formula; space group; system; functional; remark; result; lab value
ZrCo2Zn; Fm-3m; -; LDA; -; formation energy from the elements -0.37 eV per atom; -
α-Sn; -; -; r²SCAN; -; "a 6.565 Å; ρ 5.573 g/cm³; ⟨dNN⟩ 2.843 Å"; a = 6.491 Å (α, diamond, 298 K), density 5.75 g/cm³ (gray tin)
AlSc6LaN8; C2/m; -; HSE06; -; computed band gap 0.43 eV; -
AlCu2Ca; R-3m; -; HSE12s; -; computed band gap 0.00 eV; -
TiSi; P4/mmm; -; HSE06; -; mean density of states in a window of roughly ±0.2 eV centred on EF 0.350 states/eV per atom; -
MnBeTe2; I-42d; -; r²SCAN; not the ground state; CBM effective mass 1.41 m0; -
In3ZnAu2; Pn-3m; -; rSCAN; -; mean density of states in a window of roughly ±0.4 eV centred on EF 0.333 states/eV per atom; -
AlSc2YN4; Pmmm; -; PET-OMat-S (machine-learned potential); -; "Hill-averaged shear modulus GH 128.0 GPa; modulus of elasticity (Hill average) 313.7 GPa; Poisson's ratio (Voigt–Reuss–Hill average) 0.225; longitudinal wave velocity of the polycrystalline aggregate 8.798 km s⁻¹; transverse elastic wave velocity in the polycrystal 5.239 km s⁻¹; elastic Debye temperature θD 761.6 K"; -
Pt3Pd3Co2; Fmmm; -; r²SCAN; not the ground state; magnetic moment per atom 0.00 μB per atom; -
SnO; Pmn21; -; r2SCAN+D3(BJ); -; directionally averaged hole effective mass (harmonic mean) 0.721 m0; -
tetragonal rutile VO2; -; -; r2SCAN+D3(BJ); -; atomic volume 9.6 Å3/atom; volume 9.77 Å³/atom (diffraction)
CrLaO4; I41/a; ferromagnetic (001) planes stacked antiferromagnetically; PBEsol; -; atomic volume 13.1 Å3/atom; -
21H-SiC; P3m1; -2% biaxial strain in the (0001) plane; r2SCAN+D3(BJ); -; CBM effective mass 0.50 m0; unstrained SiC (phase not stated): electron mass 0.6 m_e (mean value)
cubic AlK3F6; -; initially in the Fm-3m phase; evGW0@r2SCAN; -; computed lowest direct band-gap energy E_dir 11.13 eV; -
Mn4CoPdNi2; Cmmm; at 10 GPa; PBEsol; -; atomic volume 10.5 Å3/atom; -
GaIn3PdSr; Cm; uniaxial strain ε = -0.5% along [010]; HSE06; -; "mean density of states in a window of roughly ±0.4 eV centred on EF 0.330 states/eV per atom; strain energy 0.165 meV/atom; axial stress under uniaxial loading (tensile positive) -0.399 GPa"; -
CoPt7; I4/mmm; -; MACE-MPA-0 (machine-learned potential); not the ground state; "Hill-averaged shear modulus GH 73.39 GPa; modulus of elasticity (Hill average) 200.7 GPa; Poisson's ratio (Voigt–Reuss–Hill average) 0.367; longitudinal wave velocity of the polycrystalline aggregate 4.243 km s⁻¹; transverse elastic wave velocity in the polycrystal 1.945 km s⁻¹; elastic Debye temperature θD 263.2 K"; -
CuHfGe; P63/mmc; -; rVV10; doubtful: it includes the strain energy of another functional's geometry; formation energy from the elements -0.35 eV per atom; -
CdAg2SiO4; I-4; -; r2SCAN+D3(BJ); doubtful: it includes the strain energy of another functional's geometry; formation energy from the elements -1.49 eV per atom; -
GaZnCu2Te4; Ama2; -; r2SCAN+SOC; -; mean density of states in a window of roughly ±0.4 eV centred on EF 0.319 states/eV per atom; -
FeAu2GeSe4; Pmn21; -; PET-OMat-S (machine-learned potential); "not the ground state; doubtful: it relaxed to a cell whose proportions differ from the given one's by over 8%"; formation energy from the elements -0.10 eV per atom; -
Cu3Ni6Ru4Co2; C2/m; uniaxial strain ε = -0.75% along [010]; HSE06; -; computed band gap 0.00 eV; -
Al3Ag3Co2; P4/mmm; -; HSEsol; -; "mean density of states in a window of roughly ±0.2 eV centred on EF 0.239 states/eV per atom; degree of spin polarisation around EF -9.35 %; highest spin magnetic moment among all atomic sites 1.553 μB"; -
Sn2SeSO10; C2; at 3 gigapascals; HSE06; -; atomic volume 13.3 Å3/atom; -
Cu3AgMo2Nb2; P4mm; ε_biax = +1.6% in the (001) plane, all other strains zero; PBEsol; -; computed band gap 0.00 eV; -
FeRe7; Fm-3m; using the Mn7Fe cell parameters; MACE-MPA-0 (machine-learned potential); -; "Hill-averaged shear modulus GH 332.9 GPa; modulus of elasticity (Hill average) 903.6 GPa; elastic modulus C11 1331 GPa; elastic modulus C12 914.6 GPa; elastic modulus C44 456.3 GPa; Poisson's ratio (Voigt–Reuss–Hill average) 0.357"; -
Mg4HgSe2Te3; R3m; -; AM05; -; directionally averaged hole effective mass (harmonic mean) 0.274 m0; -
AlInPAs; Pmn21; -; r²SCAN; -; atomic volume 24.2 Å3/atom; -
FeTeCl7; P1; at 2 GPa; r²SCAN; -; magnetic moment per atom 0.56 μB per atom; -
Ru2Si; Fm-3m; -; HSE06; -; computed band gap 0.00 eV; -
La2Au6Al; P-3m1; +0.8% uniaxial strain along [0001]; r2SCAN+rVV10+SOC; -; mean density of states in a window of roughly ±0.2 eV centred on EF 0.425 states/eV per atom; -
PtIrSr2; R3m; using the Sr2IrNi cell parameters; LDA; -; "mean density of states in a window of roughly ±0.2 eV centred on EF 0.952 states/eV per atom; average band velocity magnitude at EF 3.303 10⁵ m/s"; -